Computed values

crystal	symmetry	measured	theory	formation energy per atom [eV per atom]
As4FKO6	C2/m	-	HSE06+D3	-1.44
CsCl-type AlRh	-	formation enthalpy = -212.7 kJ/mol, or -1.102 eV/atom (powder, direct synthesis calorimetry)	DFT (r2SCAN)	-1.17
Be3SeTe2	Cmc2_1	-	hybrid DFT (HSE06)	-0.62
NaScSe2	R-3m	-	r2SCAN+rVV10	-1.85
FTl	Pbcm	formation enthalpy = -325 kJ/mol (298 K)	r2SCAN+rVV10	-1.89
Ca5Sb3Cl	P63/mcm	-	DFT (r2SCAN)	-1.53
spinel MgSc2Te4	-	-	r2SCAN+rVV10	-1.32
P5TcW4	C2	-	DFT (r2SCAN)	-0.44